Simulation summary

[rSCAN] O1-NiO2 [P-3m1], +3.6% shear strain between [1-100] and [0001]: calculated min. direct gap = 1.574 eV
[DD-RSH-CAM] rhombohedral AlBN2 [R3m], at 20 GPa: calculated min. direct gap = 6.127 eV
[MS0] trigonal CsRb2At3 [P-3m1], +1% biaxial (0001) strain at constant perpendicular cell length: calculated min. direct gap = 3.587 eV
[HISS] orthorhombic tin monosulfide [Pnma], (001) biaxial strain, ε = -1.5%: calculated min. direct gap = 1.881 eV, ΔE vs. the undeformed cell = 1.576 meV/atom, mean in-plane normal stress in the tension-positive convention = -0.681 GPa [measured: unstrained SnS (alpha-SnS, orthorhombic Pnma): smallest direct gap = 1.3 eV (single crystal, 300 K, spectroscopic ellipsometry)]